Calculated properties

At the DFT (PBE) level, B2 Ba1 Rh3 (space group P6/mmm) shows an atomic volume of 14 A^3/atom. According to r²SCAN+rVV10, Cd1 Cu1 I6 Rb1 (space group P2) has a theoretical E$_{P}$ at the smallest direct gap of 2.77 eV. According to r²SCAN+rVV10, In4Te4SeS (space group Pc) has a highest hole effective mass in any crystal direction of 2.29 m₀, a separation ΔE between the top valence band and the next lower band at the hole band edge of 0.06 eV, a smallest splitting between the lowest and next conduction bands near the conduction band minimum of 0.12 eV, a smallest separation ΔE$_{min}$ to the next band for near-edge hole states of 0.02 eV, a splitting between the spin-up and spin-down conduction band minima of 0.00 eV and a magnitude of the exchange splitting of the valence band edge of 0.00 eV. According to r²SCAN+rVV10, Bi1 Mg1 Na1 (space group Cmc2$_{1}$) has a ρ of 5.16 g/cm³, an energy relative to competing phases of 40 meV/atom and a cohesive energy of 2.31 eV per atom. According to r²SCAN+rVV10, Cs3SbS4 (space group R3m) has a ΔE$_{f}$ of -1.1 eV per atom. According to r2SCAN meta-GGA, Cl60 Co8 S9 (space group C2) has a ΔE$_{f}$ of -0.5 eV per atom. According to rev-vdW-DF2, Br2 Cl2 Ge1 Pb1 (space group P1) has an atomic volume of 30 A^3/atom. At the phonons alone in r²SCAN, at 300 K level, Cd3 Lu1 (space group Cmcm) shows an electron λ$_{mfp}$ (300 K, r2SCAN) of 11.8 nm. According to r2SCAN meta-GGA, Co2 Si2 Th1 (space group I4/mmm) has a ΔE$_{f}$ of -0.7 eV per atom. According to HSE06 hybrid DFT, Ag1 C1 O2 (space group P2$_{1}$/c) has a theoretical smallest valence-to-conduction band separation at the same k-point of 4.03 eV. At the r²SCAN+D4 level, Sb1 Si1 Te3 (space group R$\bar{3}$) shows a ρ of 5.40 g/cm³ and an energy relative to competing phases of -34 meV/atom. According to r²SCAN+rVV10, for the best-conducting or the mean polarisation, Ba4 Cd21 Te5 (space group P321) (wavelength: 633, thickness: 10) (remark: above a zero of ε1 at 1.03 eV that is too damped to count) has a ħω_p of the lowest plasmon (most conductive polarisation or polarisation average) of 10.02 eV. At the r2SCAN meta-GGA level, Ca4Bi2O (space group I4/mmm) (remark: without LO-TO splitting) shows a highest-frequency Γ mode without LO–TO splitting of 316 1/cm. According to r2SCAN meta-GGA, Al4SiC4 (space group P63mc) has a modulus of elasticity in shear of 121.6 GPa and a Young's modulus of 292 GPa. At the r2SCAN meta-GGA level, Au1 Li3 N4 (space group R$\bar{3}$m) shows an atomic volume of 11 A^3/atom. At the self-consistent phonons (a learned potential corrected by PBEsol, on DFT's structure as the potential relaxed it when warm) level, Br2 Pb1 (space group Fm$\bar{3}$m) (temperature: 300) shows a lowest static phonon frequency in the superlattice at room temperature (SCPH, PBEsol-corrected potential) of 17 1/cm, a lowest static phonon frequency among modes that double the unit cell at room temperature from SCPH using a potential corrected to PBEsol of 17 1/cm, a lowest static ω$_{opt}$(Γ) (SCPH, 300 K, PBEsol-corrected potential) of 50 1/cm, a static SCPH frequency of the lowest Γ-point optical mode (when that mode is polar) at room temperature with a PBEsol-corrected potential of 50 1/cm, a lattice anharmonicity σ from SCPH at room temperature, structure optimised using a machine-learned force field with a PBEsol correction of 0.49 and a SCPH volume V at room temperature using an interatomic potential corrected to PBEsol of 32.94 A^3/atom. In the lab, Br2 Pb1 (Pnma) shows a volume of 30.32 Å³/atom (diffraction).